ScAlO₃ (R32) | MACE-MPA-0 (machine-learned potential) | volume: 10.3 Å³ per atom [measured: ScAlO3 (Pnma): volume = 9.30 Å³/atom (293 K, diffraction)]
LaB₂C₂ (P4/mbm) | DFT (PBEsol) | N(E) within ~0.2 eV of E_F: 0.200 states/eV per atom
gamma-MgH₂ (Pbcn), Pbcn before structural optimization | PET-OMat-S (machine-learned potential) | energy relative to the rutile phase: 2.14 meV atom⁻¹
B2 MgAu (Pm-3m) | PW91 | N(E) within ~0.2 eV of E_F: 0.280 states/eV per atom | mean carrier speed at the Fermi energy: 13.71 10⁵ m/s | isotropic shear modulus μ (Hill approximation): 41.41 GPa | aggregate Young's modulus Y (VRH): 109.0 GPa | elastic stiffness constant C11: 127.8 GPa | unscreened plasma energy averaged over polarisation directions: 8.860 eV
TiAgAl₂ (Fm-3m) | SCAN | N(E) within ~0.2 eV of E_F: 0.581 states/eV per atom | mean carrier speed at the Fermi energy: 4.439 10⁵ m/s | DOS spin polarization near E_F: 26.13 % | maximum atom-resolved spin moment: 1.070 Bohr magnetons
IrCoPtSi₆ (P3m1), under 4.5 GPa pressure | SCAN | calculated energy band gap: 0.00 eV
ordered W₀.₇₅Mo₀.₂₅Si₂ (P2/m), uniaxial strain ∥ [001]: +1.6% | DFT (PBEsol) | N(E) within ~0.4 eV of E_F: 0.129 states/eV per atom | energy difference ΔE with respect to the unstrained lattice: 4.830 meV atom⁻¹ | uniaxial normal stress (compression negative): 7.131 GPa
ordered Mg₀.₆Zn₀.₄Se (Immm) | DFT (PBEsol) | volume: 19.5 Å³ per atom
HfTaNb₂N₄ (Pmm2) | DFT-LDA | N(E) within ~0.2 eV of E_F: 0.337 states/eV per atom
Co₂NiIn (I4/mmm), +1.2% equibiaxial strain in (001) | DFT (PBE) | a: 3.747 angstrom | c lattice constant: 7.558 angstrom | density ρ: 9.118 g/cm3 | nearest-neighbor distance averaged over all atoms: 2.650 angstrom | shortest Ni nearest-neighbour distance: 2.650 angstrom | longest Ni–neighbour distance in the first coordination sphere: 2.661 angstrom
Sc2InN3 (C2/m) | revPBE | calculated minimum direct band gap: 1.201 eV
K₅NaSe₃ (P-62m) | DFT (PBEsol) | formation enthalpy: -0.91 eV/atom
LaGe₂ (I4/mmm) | DFT (PBEsol) | basal-plane ρλ: 18.18 10⁻¹⁶ Ω m² | ρλ along the c-axis: 10.92 10⁻¹⁶ Ω m²
CuAu-ordered GaAs₀.₅P₀.₅ (P-4m2) | r2SCAN+D3(BJ) | volume: 21.4 Å³ per atom
MnP-type NiSi (Pnma), under 15 GPa pressure | PET-OMAD-S (machine-learned potential) | volume: 10.9 Å³ per atom [measured: NiSi (Pnma) at ambient pressure: volume = 12.09 Å³/atom (diffraction)]
CuSn3O4 (P4mm), +3% biaxial strain in the (001) plane | rev-vdW-DF2 | a: 3.960 angstrom | c lattice constant: 8.751 angstrom | density ρ: 5.853 g/cm3 | nearest-neighbor distance averaged over all atoms: 2.170 angstrom | shortest O nearest-neighbour distance: 2.001 angstrom | longest O–neighbour distance in the first coordination sphere: 2.291 angstrom
HgZnS2 (P3m1), on the lattice of HgZnSe2 | PBE0 | calculated energy band gap: 1.80 eV
β-Sn₃N₄, initialized in the P63 phase | DFT (PBE) | ΔE (vs. P63/m phase): 0.00 meV atom⁻¹
TlF (Fm-3m) | revPBE | volume: 24.6 Å³ per atom [measured: TlF (Pma2): volume = 21.63 Å³/atom (diffraction)]
ordered Mg₀.₅Zn₀.₅O (I4₁/amd) | HSE06@PBE | calculated energy band gap: 3.78 eV [measured: Mg0.5Zn0.5O (alloy): band gap = 4.5 eV (film, metastable solid solution)]
ordered W₀.₅Mo₀.₅O₃ (P2₁/m), under 12 GPa pressure | DFT (PBE) | volume: 13.3 Å³ per atom
WMoSe3Te (P3m1), +0.8% biaxial strain in the (0001) plane | rev-vdW-DF2 | energy difference ΔE with respect to the unstrained lattice: 1.643 meV atom⁻¹ | mean in-plane stress σ_∥ (positive = tensile): 1.568 GPa
VSnSe₄ (P3m1), lattice parameters set to VSnS₄ values | PBE+D3(BJ) | nearest-neighbor distance averaged over all atoms: 2.559 angstrom | average distance from the Se site to its 3 nearest neighbors: 2.560 angstrom
RuCoSi₄ (R-3m) | DFT (PBEsol) | N(E) within ~0.2 eV of E_F: 0.331 states/eV per atom
RbAlSiO₄ (P6₃) | DFT-LDA (remark: doubtful) | directional harmonic mean hole mass ⟨1/m_h*⟩⁻¹: 1.827 m_0
ordered Sn₀.₅Si₀.₅O₂ (C2), lattice parameters set to GeSiO₄ values | DFT (PBEsol) | wavenumber of the lowest-lying optical phonon at the Brillouin zone centre (negative if imaginary): 40.19 cm^-1
BaMnCu₂ (P4/mmm) | SevenNet-l3i5 (machine-learned potential) | elastic stiffness constant C44: 37.70 GPa | Voigt-Reuss-Hill Poisson ratio ν_VRH: 0.240
NaLiB2O4 (I-4) | DFT (PBE) | a: 4.476 angstrom | c lattice constant: 19.45 angstrom | density ρ: 2.953 g/cm3 | nearest-neighbor distance averaged over all atoms: 1.656 angstrom | shortest Na nearest-neighbour distance: 2.185 angstrom | longest Na–neighbour distance in the first coordination sphere: 2.211 angstrom
xenotime-type ScAsO₄ | WC | calculated minimum direct band gap: 3.676 eV
Al₄GeO₈ (C2/m) | SevenNet-l3i5+D3(BJ) (machine-learned potential) | formation enthalpy: -2.77 eV/atom
HfSSe (R3m), on the lattice of ReSSe | PBE+D3(BJ) | nearest-neighbor distance averaged over all atoms: 2.528 angstrom | average distance from the Hf site to its 6 nearest neighbors: 2.565 angstrom
Ti₃VO₈ (Immm) | DFT (PBEsol) | net magnetic moment μ: 0.08 μB per atom